First-principles data

Q: What does optB88-vdW give for W₂O₅ (#65) (+0.5% (001) biaxial strain)?
A: The volume is 13.0 Å³/atom.

Task: estimate the SevenNet-0+D3(BJ) (machine-learned potential) result for TaAs (#109) (-1.5% (001) biaxial strain).
Answer: volume 16.9 Å³/atom

Task: estimate the PBE+D3(BJ) result for MoWZr₂S₈ (#156) (2 GPa).
Answer: volume 18.6 Å³/atom

Q: What does DFT-PBEsol give for α-MnAs (P63/mmc)?
A: The volume is 14.9 Å³/atom.
As measured, MnAs (Pnma) has a volume of 16.73 Å³/atom (diffraction).

Q: What does DFT (LDA) give for AlIn₂Sb₃ (#156) (-1% strain applied along the [11-20] axis)?
A: The volume is 31.3 Å³/atom.

Task: estimate the GFN1-xTB (tight binding) result for VMoW₂S₈ (#25).
Answer: volume 16.7 Å³/atom

Q: What does GFN1-xTB (tight binding) give for ordered Zr₀.₂₅Ti₀.₇₅O₂ (#21) (-0.8% strain applied along the [001] axis)?
A: The volume is 10.8 Å³/atom.

Task: estimate the DFT-PBE result for zinc-blende AlP (-1% (110) biaxial strain).
Answer: volume 20.6 Å³/atom